{"formula": "Sr3Ru4Ga4", "sg": "I-43m", "xc": "DFT-r2SCAN", "volume [Å³ per atom]": 21}
{"formula": "ScMnC2", "sg": "P6_3/mmc", "xc": "DFT-r2SCAN", "volume [Å³ per atom]": 11}
{"formula": "RbTlV2Cl8", "sg": "R-3", "xc": "r²SCAN+U+rVV10", "volume [Å³ per atom]": 30}
{"formula": "SrPbSn2Cl8", "sg": "P-1", "xc": "r²SCAN+rVV10", "volume [Å³ per atom]": 30}
{"formula": "C20H22N4O6S2", "sg": "P-1", "xc": "r²SCAN+rVV10", "volume [Å³ per atom]": 10}
{"formula": "ScZrS3", "sg": "P2_1/m", "xc": "DFT-r2SCAN", "volume [Å³ per atom]": 21}
{"formula": "Ni2MnS6", "sg": "C2/m", "xc": "r²SCAN+rVV10", "volume [Å³ per atom]": 18}
{"formula": "dhcp Pd", "xc": "DFT-r2SCAN", "volume [Å³ per atom]": 15, "experiment": "Pd (Fm-3m): volume = 14.75 Å³/atom (diffraction)"}